Q: What does DFT-PBE give for the (100) surface plane of tetragonal hafnium(IV) oxide (HfO₂) [P4₂/nmc, #137] (d_slab = 5.3 Å)?
A: The ionization energy is 4.7 eV.

Q: What does DFT-PBE give for rock-salt magnesium monosulfide [Fm3̄m, #225]?
A: The lattice constant a is 5.227 Å, the density is 2.622 g/cm³, the mean distance to the nearest neighbour is 2.613 Å and the mean distance from Mg to its 6 nearest neighbours is 2.613 Å.
When it is measured, a = 5.2 Å (298 K, X-ray powder diffraction) and the density is 2.68 g/cm³ (cubic, theoretical density).

Task: estimate the SevenNet-l3i5 (machine-learned potential) result for monoclinic In₃Al₂P₂As₃ [Cm, #8] (remark: without LO-TO splitting).
Answer: highest zone-center phonon 404 cm⁻¹

Task: estimate the MACE-MPA-0 (machine-learned potential) result for monoclinic LaYTa₂O₈ [C2, #5].
Answer: bulk modulus 138 GPa

Task: estimate the DFT-r2SCAN result for a neutral Si antisite on the Sn site (site 2 of 4) in trigonal SnSi₂ [P3m1, #156] (36-site supercell).
Answer: mean outward shift of the defect site's first shell of neighbours -0.175 Å and largest shift of a host atom 0.186 Å

Q: What does DFT-PBEsol give for the (112̄0) surface plane of trigonal Si₂GeSn [P3m1, #156] (8.1 Å layer with hydrogen surface passivation)?
A: The distance between the film's outermost nuclei other than H is 6.312 Å and the shortest distance between two atoms other than H is 2.396 Å.

Q: What does DFT-PBEsol give for the (111) surface plane of cubic trimagnesium diphosphide (Mg₃P₂) [Pn3̄m, #224] (d_slab = 13.8 Å)?
A: The electron affinity is 3.1 eV.

Task: estimate the DFT (LDA) result for the (100) surface plane of orthorhombic HfSnO₄ [Cmmm, #65] (d_slab = 10.3 Å).
Answer: electron affinity 6.7 eV

Task: estimate the SevenNet-0 (machine-learned potential) result for a neutral N vacancy defect (next to 1 Ge and 2 Si) in monoclinic GeSiN₂O [P2₁, #4] (30 atoms per supercell, pure elements as reference).
Answer: formation energy 4.0 eV

Q: What does PBE0@PBE give for the (111) surface of fluorite CdF2 [Fm-3m] (9.5 Å film)?
A: The calculated smallest direct gap is 6.187 eV.
As measured, bulk CdF2 (Fm-3m) has a smallest direct gap of 8.4 eV.

Task: estimate the DFT-PBE result for rhombohedral ScInAl₂O₆ [R3, #146].
Answer: bulk modulus 173 GPa

Q: What does DFT-PBEsol give for triclinic Ti₃CN₂ [P1̄, #2]?
A: The density of states within about 0.4 eV of the Fermi level is 0.341 states/eV per atom.

Task: estimate the PBE+D3(BJ) result for a neutral Pt vacancy defect in trigonal SnPtSSe₃ [P3m1, #156] (24 atoms per supercell, pure elements as reference).
Answer: formation energy 3.2 eV

Q: What does PBE+D3(BJ) give for monoclinic BiSbGa₂Te₆ [Pm, #6]?
A: The mean spacing of the layers is 10.78 Å.

Q: What does RPBE give for the (112̄0) surface plane of trigonal Pb₂SnSe₃ [P3̄m1, #164] (d_slab = 10.7 Å)?
A: The work function is 4.1 eV.

Q: What does DFT (LDA) give for a 2D slab of scacchite (manganous chloride) [R3̄m, #166] (2-layer stack) (remark: not the ground state)?
A: The largest spin moment on one atom is 4.301 μB.